Simulation summary

formula & symmetry & case & functional & remark & result & measured \\
\hline
TaSiC2 & Pm & -1.5% uniaxial strain along [001] & DFT (PBE) & - & DOS near E$_F$ (about ±0.4 eV) 0.348 states/eV per atom; strain energy 1.781 meV per atom; uniaxial stress σ (positive in tension) -3.134 GPa & - \\
rhombohedral Ga$_2$NP & R3m & -1.6% uniaxial strain along [0001] & DFT-LDA & - & DOS near E$_F$ (about ±0.2 eV) 0.067 states/eV per atom; strain energy 2.678 meV per atom; uniaxial stress σ (positive in tension) -3.697 GPa & - \\
wurtzite aluminum antimonide & P6$_3$mc & - & DFT (PBE) & - & arithmetic mean of the Voigt and Reuss shear moduli 28.48 GPa; aggregate Young's modulus Y (VRH) 71.76 GPa; elastic constant C$_{11}$ 91.76 GPa; elastic constant C$_{12}$ 33.09 GPa; elastic constant C$_{13}$ 23.32 GPa & AlSb (F-43m): shear modulus 32.5 GPa (isotropic average); AlSb (zincblende, F-43m): Young's modulus 79.4 GPa (isotropic polycrystal average) \\
monoclinic GaAl$_2$AsSb$_2$ & Pm & +2.25% shear strain between [010] and [100] & HSE06@PBE & - & theoretical E$_g$ (direct) 1.017 eV & - \\
orthorhombic CuSn$_4$ & Ccce & +1% biaxial strain in the (001) plane & CHGNet 0.3.0 (machine-learned potential) & - & strain energy 0.366 meV per atom; ⟨σ$_∥$⟩ (tension positive) 0.215 GPa & - \\
trigonal W$_3$MoSe$_5$Te$_3$ & P3m1 & -1.5% biaxial strain in the (0001) plane & rev-vdW-DF2 & - & atomic volume 21.9 Å^3/atom & - \\
Ti3VSi8 & Amm2 & - & SevenNet-0 (machine-learned potential) & - & atomic volume 14.0 Å^3/atom & - \\
cubic CoFe & Pm$\bar{3}$m & - & DFT (PBEsol) & doubtful & total energy with respect to the P$\bar{6}$m2 structure -107.0 meV per atom & - \\
cubic perovskite CaNbO$_3$ & - & - & DFT (PBE) & - & lowest q = 0 optical phonon frequency ν$_{opt}$ (minus sign if imaginary) -90.76 cm^-1 & - \\
GdPtHgMg & F-43m & - & PET-OMat-S (machine-learned potential) & - & atomic volume 21.5 Å^3/atom & - \\
rhombohedral ordered AlP$_{0.2}$As$_{0.8}$ & R3m & - & PET-OMat-S (machine-learned potential) & - & lowest q = 0 optical phonon frequency ν$_{opt}$ (minus sign if imaginary) 52.97 cm^-1 & - \\
tetragonal RuNiCuAl & P4mm & +1% uniaxial strain along [001] & DFT (PBEsol) & - & unit-cell edge length a 2.903 Å; lattice constant c 5.723 Å; crystal density 8.616 g/cm^3; mean NN distance 2.475 Å; shortest Ru–neighbor distance in the first coordination shell 2.545 Å; maximum first-shell bond length around ruthenium 2.903 Å & - \\
hexagonal AgCdC$_{12}$ & P6/mmm & - & DFT (PBE) & - & atomic volume 15.6 Å^3/atom & - \\
tetragonal Mn$_2$AgAl & P4/mmm & spins alternating (110) planes & DFT (PBEsol) & - & DOS near E$_F$ (about ±0.4 eV) 1.091 states/eV per atom; largest local spin magnetic moment μ$_{spin}$ 3.053 μ_B; energy referenced to the solution from a ferromagnetic initial guess 93.35 meV per Mn atom & - \\
orthorhombic W$_2$Ta & Fmmm & on the lattice of W2Mo & DFT-LDA & - & DOS near E$_F$ (about ±0.2 eV) 0.434 states/eV per atom; avg. Fermi velocity v$_F$ 8.170 10⁵ m/s & - \\
Sc2SnSiO7 & Cm & - & DFT (PBEsol) & - & harmonic mean of the directional hole effective masses 2.148 m0 & - \\
orthorhombic Mn$_2$Au$_2$P & Cccm & - & DFT (PBE) & - & E$_{form}$ -0.03 eV/atom & - \\
quartz (silica) & P3$_2$21 & +2.4% uniaxial strain along [0001] & non-SCC DFTB (tight binding) & - & atomic volume 12.6 Å^3/atom & unstrained SiO2 (P3221): volume 13.03 Å³/atom (diffraction) \\
Li2InSn & Fm-3m & - & r2SCAN meta-GGA & - & atomic volume 19.4 Å^3/atom & - \\
orthorhombic boron phosphide (BP) & Fmm2 & - & optB88-vdW & without LO-TO splitting & highest optical phonon frequency at Γ 946 cm^-1 & BP (zinc blende, F-43m): highest zone-centre phonon 794 cm⁻¹ (300 K, Raman scattering) \\
cubic Nb$_3$Ga & Pm$\bar{3}$n & on the lattice of V3Ga & DFT (PBEsol) & - & DOS near E$_F$ (about ±0.2 eV) 0.987 states/eV per atom & - \\
rhombohedral AlNbCSi & R3m & - & vdW-DF-cx & doubtful: it includes the strain energy of another functional's geometry & E$_{form}$ -0.25 eV/atom & - \\
hexagonal YTiO$_3$ & P6$_3$/mmc & on the lattice of YScO3 & DFT (PBEsol) & - & DOS near E$_F$ (about ±0.2 eV) 0.544 states/eV per atom; spin polarization P close to the Fermi level 46.89 %; largest local spin magnetic moment μ$_{spin}$ 0.193 μ_B & YTiO3 (Pnma): ordered moment 0.753 μB (for Ti, the component along the 7.6 Å axis, at 2 K, by neutron diffraction, on a powder) \\
CuFeC2O6 & R-3 & on the lattice of MnFeC2O6 & DFT (PBE) & - & net magnetization 0.50 μB per atom & - \\